Task: estimate the rev-vdW-DF2 result for TaNbC(11-20) surface (space group #156) (d<sub>slab</sub> = 6.2 Å) (remark: doubtful: it includes the strain energy of another functional's geometry).
Answer: surface energy 3.67 J/m²

Task: estimate the PBE+D3 result for a neutral Ga vacancy in zinc-blende GaSb (space group F-43m) (32-atom cell, Ga-rich) (remark: doubtful).
Answer: formation energy 1.53 eV

Q: What does DFT-r2SCAN give for the (11-20) surface of Al4P3Sb (space group R3m) (9.9 Å film) (remark: doubtful: it includes the strain energy of another functional's geometry)?
A: The surface energy is 0.78 J/m².

Q: What does DFT-PBE give for NiAl (space group #65) (biaxially strained by -2% in the (110) plane)?
A: The lattice constant a is 4.010 Å, the lattice constant b is 4.138 Å and the lattice constant c is 2.836 Å.

Task: estimate the DFT-r2SCAN result for AgCuAl (space group #107).
Answer: density of states within about 0.2 eV of the Fermi level 0.212 states/eV per atom and mean Fermi velocity 11.45 10⁵ m/s

Task: estimate the SevenNet-l3i5 (machine-learned potential) result for YAlO<sub>3</sub> (space group #167).
Answer: volume 10.4 Å³ per atom
As measured, YAlO3 (P63/mmc) has a volume of 12.34 Å³/atom (diffraction).

Task: estimate the DFT-PBEsol result for BaTa<sub>2</sub>O<sub>6</sub>(100) surface (space group #55) (d<sub>slab</sub> = 9.1 Å).
Answer: calculated smallest direct gap 3.406 eV
Measurements on bulk BaTa2O6 (tetragonal, P4/mbm) find a band gap of 3.8 eV.

Task: estimate the MACE-MPA-0 (machine-learned potential) result for AgSnTeSe (space group R3m).
Answer: elastic constant C44 15.95 GPa, Poisson's ratio (Hill average) 0.346, longitudinal speed of sound in a polycrystal 3.185 km/s, transverse speed of sound in a polycrystal 1.544 km/s and elastic Debye temperature 174.2 K

Task: estimate the MS2 result for a Hf-on-Ta substitution in M'-YTaO<sub>4</sub> (site fraction 1/4).
Answer: net spin moment of the cell 1 μB and largest spin moment on one atom 0.253 μB

Q: What does PBE+D3 give for an isolated sheet of As<sub>2</sub>Sb<sub>2</sub>SeTe<sub>5</sub> (space group #6) (1 layer thick) (remark: doubtful: it includes the strain energy of another functional's geometry)?
A: The formation energy is 0.00 eV per atom.

Task: estimate the DFT-PBEsol result for In substituting for Ti in SrTiO3 (space group Pm) (1 in 6).
Answer: lattice constant a 3.923 Å, lattice constant b 3.941 Å, lattice constant c 3.953 Å, mean distance from the doped site to its 6 nearest neighbours 2.099 Å and change in volume per atom 3.544 %

Q: What does rev-vdW-DF2 give for SnGeSSe<sub>3</sub> (space group #6)?
A: The calculated band gap is 0.00 eV.

Task: estimate the DFT-PBE result for the (010) surface of YSc4N5 (space group Immm) (6.9 Å film).
Answer: mean distance to the nearest neighbour 2.236 Å, distance between the film's outermost nuclei 4.668 Å and shortest distance between two atoms 2.173 Å

Q: What does PBEsol+D3(BJ) give for a neutral In-on-Te antisite defect (next to 2 Bi and 1 In) in a sheet of BiIn<sub>2</sub>SbTe<sub>6</sub> (20-atom supercell) (remark: doubtful)?
A: The work function is 4.23 eV.

Q: What does GFN1-xTB (tight binding) give for S substituting for P (site 3 of 3) in B6P5N (space group Cm) (6.67% S)?
A: The calculated widest gap near the Fermi level is 1.432 eV and the calculated gap between filled and empty levels is 0.000 eV.

Task: estimate the r2SCAN+D3(BJ) result for a neutral Mo vacancy in NbMoSe<sub>4</sub> (space group #187) (24-atom supercell, referenced to the pure elements).
Answer: formation energy 5.51 eV